DFT results

When AlV2O4 (P4122) is calculated with r2SCAN+U, the atomic volume is 10.2 Å^3/atom. As measured, AlV2O4 (Fd-3m) has a volume of 9.82 Å³/atom (diffraction).

When tetragonal FeNb6O4 (iron niobium oxide) (P4/mmm, no. 123) is calculated with GGA-PBEsol, the K_0 is 218 GPa.

When TlBiSnO6 (P312) is calculated with r²SCAN, the K_0 is 134 GPa.

We ran r²SCAN on orthorhombic Y4MnN5 (yttrium manganese nitride) (Cmcm, no. 63) and found that its formation energy per atom is -1.50 eV/atom.